Br4Cl8K6Pd3 (space group Amm2, no. 38)
functional: r2SCAN+rVV10
energy above hull: 1 meV/atom
cohesive energy: 3.23 eV/atom
density: 3.12 g/cm³

MnPd9Sn2 (space group P4/mmm, no. 123)
functional: r2SCAN
nearest neighbours (Mn–Pd): 2.76 Å
nearest neighbours (Pd–Pd): 2.76 Å
nearest neighbours (Pd–Sn): 2.81 Å

C5H7BClNO2 (space group Pc, no. 7)
functional: r2SCAN+rVV10
electron mass (along b): 8.9 m_e
electron mass (at 5° from the normal to the bc plane): 12 m_e

As4HfNiPd3Ti2 (space group Pm, no. 6)
functional: r2SCAN
plasma frequency: 0.84 eV
rms Fermi velocity: 1.90 ×10⁵ m/s
resistivity times mean free path: 146 ×10⁻¹⁶ Ω m²
lowest plasma frequency: 0.55 eV
highest plasma frequency: 1.05 eV
resistivity times mean free path along best axis: 95.4 ×10⁻¹⁶ Ω m²

O4PtSr2 (space group Pbam, no. 55)
functional: HSE06
calculated least direct gap: 2.72 eV
calculated band gap with spin-orbit coupling: 2.54 eV
calculated least direct gap with spin-orbit coupling: 2.81 eV

BiNbO6Sr2 (space group P4mm, no. 99)
functional: r2SCAN shifted to the HSE06 gap with spin–orbit coupling
refractive index at 589 nm (across c): 2.22
refractive index at 589 nm (along c): 2.40

Ba10Cu5O17 (space group P-1, no. 2)
functional: r2SCAN
states at the Fermi level: 0.26 per eV per atom

FeGeNi2 (space group F-43m, no. 216)
functional: r2SCAN
nearest neighbours (Ni–Fe): 2.46 Å
nearest neighbours (Ni–Ge): 2.46 Å
nearest neighbours (Ni–Ni): 2.46 Å

Li6B4O9 (space group P21/c)
functional: r2SCAN with spin–orbit coupling
valence spin splitting: 0.00 meV
valence spin splitting coefficient α: 0.00 eV Å
conduction spin splitting: 0.00 meV
conduction spin splitting coefficient α: 0.00 eV Å

BaO6Sr5 (space group C2/m, no. 12)
functional: r2SCAN
distance to the next valence band: 0.00 eV

K2NdO15P5 (space group Cc, no. 9)
functional: r2SCAN
mean electron effective mass: 0.55 m_e

Na2CuSb2 (space group C2/m)
functional: r2SCAN+rVV10
interband ε2 (0.5 eV): 14
interband ε2 (0.75 eV): 10
interband ε2 (1 eV): 6.8
interband ε2 (1.25 eV): 5.2
interband ε2 (1.5 eV): 6.6
interband ε2 (2 eV): 11

CaRh4Sb2 (space group P42/mnm, no. 136)
functional: r2SCAN
colour CIELAB (L*): 82
colour CIELAB (a*): 1
colour CIELAB (b*): 6
colour CIELAB (C*): 6

Co5Hf (space group P6/mmm, no. 191)
functional: r2SCAN
field gradient Vzz (Hf): 29.2 ×10²¹ V/m²
field gradient's asymmetry (Hf): 0.00
quadrupole coupling size (Hf): 2383 MHz
highest NQR line (Hf): 511 MHz

Dy2O6Rb3Tm (space group C2/m, no. 12)
functional: r2SCAN
mean electron effective mass: 0.58 m_e

O12Pu3Rb5 (space group P-62m, no. 189)
functional: r2SCAN
formation energy: -2.43 eV/atom

NaSc5Te8 (space group C2/m)
functional: r2SCAN+rVV10
nearest neighbours (Sc–Te): 2.83 Å
nearest neighbours (Na–Te): 3.64 Å

Au4In2K (space group I4/mcm, no. 140)
functional: r2SCAN
electrons per atom (filled shells, K 3p): 6.0
band centre from the Fermi level (filled shells, K 3p): -14.79 eV
electrons per atom (filled shells, Au 5d): 9.7
band centre from the Fermi level (filled shells, Au 5d): -4.61 eV
electrons per atom (filled shells, In 5s): 1.4
band centre from the Fermi level (filled shells, In 5s): -5.77 eV

Ni2PtRb2Se4 (space group Fmmm, no. 69)
functional: r2SCAN+rVV10
mean Bader basin volume (Rb): 27.1 Å³
mean Bader basin volume (Ni): 14.5 Å³
mean Bader basin volume (Pt): 23.2 Å³
mean Bader basin volume (Se): 28.8 Å³

AgCl2F3Ni (space group C2/c, no. 15)
functional: r2SCAN+U
energy above hull: 153 meV/atom
density: 4.15 g/cm³

As2Cd2CsK (space group P4mm, no. 99)
functional: r2SCAN+rVV10
electron density of states mass: 0.13 m_e
effective density of conduction states at 300 K: 1.2e+18 per cm³
distance to the next conduction band: 0.06 eV
hole mass: 0.49 m_e
hole density of states mass: 1.5 m_e
effective density of valence states at 300 K: 4.5e+19 per cm³

Mn3MoTi2 (space group P4/mmm, no. 123)
functional: r2SCAN
states at the Fermi level: 0.41 per eV per atom

GePt5Sc (space group P4/mmm, no. 123)
functional: r2SCAN
resistivity times mean free path along worst axis: 27.2 ×10⁻¹⁶ Ω m²

FeIr (space group Pm-3m, no. 221)
functional: r2SCAN
remark: metallic, and in good metals electrons carry most of the heat
bulk over shear modulus: 2.54
longitudinal sound speed: 5.03 km/s
transverse sound speed: 2.56 km/s
mean sound speed: 2.87 km/s
Debye temperature: 359 K
minimum lattice thermal conductivity: 1.0 W/(m K)

Ag2Zr (space group I4/mmm, no. 139)
functional: r2SCAN
interband ε2 (0.5 eV): 26
interband ε2 (0.75 eV): 32
interband ε2 (1 eV): 32
interband ε2 (1.25 eV): 29
interband ε2 (1.5 eV): 29
interband ε2 (2 eV): 23

La5O12Ti2 (space group C2/m, no. 12)
functional: r2SCAN
mean Bader basin volume (La): 18.8 Å³
mean Bader basin volume (Ti): 7.0 Å³
mean Bader basin volume (O): 15.0 Å³

C4H4O2 (space group P21, no. 4)
functional: r2SCAN+rVV10
volume: 9.6 Å³/atom
experimental value: volume = 10.67 Å³/atom (226 K, diffraction)

CoLa2NiO6 (space group R-3, no. 148)
functional: HSE06
calculated least direct gap: 1.91 eV

LaIr2SnP (space group P4/nmm)
functional: r2SCAN
mean Bader basin volume (La): 20.7 Å³
mean Bader basin volume (Ir): 21.8 Å³
mean Bader basin volume (Sn): 18.8 Å³
mean Bader basin volume (P): 15.1 Å³

Ca2LaAu (space group Pnma)
functional: r2SCAN
magnetisation: 0.015 T
spin polarisation at Fermi level: 6 %

PaPuS4 (space group P4/mmm, no. 123)
functional: r2SCAN
nearest neighbours (Pa–S): 2.79 Å
nearest neighbours (Pu–S): 2.86 Å

Ga7InO12 (space group P-1, no. 2)
functional: r2SCAN
gap slope with pressure: 45.4 meV/GPa
calculated gap slope with log volume: -7.83 eV
hydrostatic bulk modulus: 173 GPa